* CdHg2Te3 (space group C2), [100] axis strained uniaxially by +1.5%: PET-OMAD-S (machine-learned potential) volume 30.3 Å³ per atom
* gallium(III) phosphide (space group R-3m), at 12 GPa: GW (G0W0 from PBE) theoretical band gap 1.10 eV [experiment: GaP (F-43m) at ambient pressure: band gap 2.35 eV (an indirect gap, at 1.3 K)]
* MnNi2Co (space group P3m1): DFT-PBEsol net magnetic moment 0.45 μB per atom
* InBP2 (space group P3m1): DFT-PBEsol volume 17.7 Å³ per atom
* PdAuSn8 (space group C222): PET-MAD-S 1.6 (machine-learned potential) shear modulus (Hill average) 19.11 GPa, Young's modulus (Hill average) 51.32 GPa, Poisson's ratio (Hill average) 0.343, longitudinal speed of sound in a polycrystal 3.089 km/s, transverse speed of sound in a polycrystal 1.512 km/s, elastic Debye temperature 173.2 K
* GeZrO4 (space group R-3m), same cell size and shape as HfZrO4: DFT (r2SCAN) theoretical smallest direct gap 2.415 eV
* MnSnNSb (space group P3m1): DFT-PBEsol net magnetic moment 0.74 μB per atom
* ordered Sn1.5Ge0.5C (space group P63mc): PET-OMat-S (machine-learned potential) elastic constant C44 36.50 GPa